Task: estimate the DFT-PBEsol result for Ga6As2Sb3P (Cm).
Answer: V/N 25.0 Å³/atom

Q: What does MACE-MPA-0+D3(BJ) (machine-learned potential) give for Al5P2As3 (R3m)?
A: The V/N is 21.7 Å³/atom.

Task: estimate the SevenNet-0 (machine-learned potential) result for Cd5SeTe4 (R3m).
Answer: V/N 35.1 Å³/atom

Q: What does PBE+D3(BJ) give for InAlO3 (C2/m)?
A: The V/N is 12.1 Å³/atom.

Q: What does MACE-MPA-0 (machine-learned potential) give for ilmenite-type NaNbO3 (R-3)?
A: The V/N is 13.5 Å³/atom.
Experiment gives it a volume of 12.83 Å³/atom (diffraction).

Task: estimate the PBE+D3(BJ) result for IrAsI (P3m1).
Answer: V/N 22.3 Å³/atom

Task: estimate the PET-MAD-S 1.6 (machine-learned potential) result for PbZrS3 (Pnma).
Answer: V/N 24.7 Å³/atom
As measured, it has a volume of 23.63 Å³/atom (diffraction).

Q: What does DFT-r2SCAN give for AuCu3-type LaBi3?
A: The V/N is 31.4 Å³/atom.